Simulation summary

When rock-salt scandium arsenide is calculated with DFT-PBEsol, the atomic volume is 19.8 Å³/atom. Experimentally, ScAs (Fm-3m) has a volume of 20.39 Å³/atom (diffraction). When zinc-blende ZnS [F-43m] (-1.5% uniaxial strain along [001]) is calculated with HSE06@PBE, the calculated direct band gap is 3.369 eV. As measured, unstrained ZnS (sphalerite, F-43m) has a band gap of 3.6 eV. We ran rigid-ion Morse (force field) on tetragonal rutile tin dioxide (relaxed from the rutile structure) and found that its atomic volume is 12.0 Å³/atom. Experiment gives it a volume of 11.91 Å³/atom (diffraction). We ran DFT-PBEsol on MgCNi3 [Pm-3m] (-3.6% biaxial strain in the (001) plane) and found that its ρ0 × λ (∥ c) is 10.34 10⁻¹⁶ Ω m², its energy relative to the unstrained structure is 37.68 meV/atom and its average of the two in-plane principal stresses (tension taken as positive) is -16.98 GPa. We ran DFT-PBEsol on WC-type molybdenum phosphide (-1% [11-20] uniaxial strain) (remark: without LO-TO splitting) and found that its top zone-centre optical mode is 415 1/cm. Measurements on unstrained MoP (P-6m2) find a highest zone-centre phonon of 409 cm⁻¹ (single crystal, Raman at room temperature). When L12 SnPt3 (ε_biax = +1% in the (001) plane) is calculated with DFT-r2SCAN, the DOS within ~0.2 eV of EF is 0.270 states/eV per atom, the avg. Fermi velocity vF is 3.359 10⁵ m/s, the ħω_p (directional average) is 2.323 eV, the basal-plane Drude plasma energy ħω_p is 2.218 eV, the Drude plasma energy ħω_p along the c axis is 2.521 eV and the ρ0λ averaged over transport directions is 35.26 10⁻¹⁶ Ω m². When MoSi2-type Au2Al is calculated with DFT-PBEsol, the ρ0λ averaged over transport directions is 11.16 10⁻¹⁶ Ω m², the ab-plane ρ × λ is 10.02 10⁻¹⁶ Ω m², the ρ0 × λ (∥ c) is 14.46 10⁻¹⁶ Ω m² and the polycrystalline Poisson's ratio ν (Hill average) is 0.408. We ran DFT-PBEsol on Zn3MgF8 [#71] and found that its bulk modulus B0 is 109 GPa. We ran GFN1-xTB (tight binding) on L12 trinickel silicide (-2.4% [110] uniaxial strain) and found that its atomic volume is 12.5 Å³/atom. We ran PET-OMAD-S (machine-learned potential) on WC-type HfS [P-6m2] and found that its bulk modulus B0 is 158 GPa. We ran DFT-PBEsol on rhombohedral Sb [R-3m] (+2% biaxial strain in the (0001) plane, other dimensions held) and found that its mean distance to the closest neighbouring atom is 2.951 Å, its shortest Sb–neighbor distance in the first coordination shell is 2.951 Å and its distance from antimony to the furthest atom in its first coordination sphere is 3.363 Å. When InBN2 [#115] is calculated with DFT (LDA), the Debye temperature (elastic) is 663.3 K. When NaNCO [#160] is calculated with DFT-PBEsol, the c11 is 35.12 GPa, the c12 is 13.10 GPa, the c13 is 20.39 GPa, the c33 is 90.80 GPa and the c44 is 0.56 GPa. We ran DFT-PBEsol on zinc-blende gallium phosphide (ε_biax = -1.2% in the (001) plane) and found that its density is 4.217 g cm⁻³, its mean distance to the closest neighbouring atom is 2.344 Å, its shortest Ga–neighbor distance in the first coordination shell is 2.344 Å, its distance from gallium to the furthest atom in its first coordination sphere is 2.344 Å and its (001) out-of-plane strain is 1.030 %. When unstrained GaP (zincblende, F-43m) is measured, the density is 4.13 g/cm³ (300 K). We ran DFT-PBEsol on Hf2Ge [#140] (ε_biax = -1.2% in the (001) plane) and found that its atomic volume is 18.5 Å³/atom. We ran GW (G0W0@PBE) on Al2AsSb [#115] (ε_biax = +1.5% in the (001) plane) and found that its calculated direct band gap is 1.212 eV.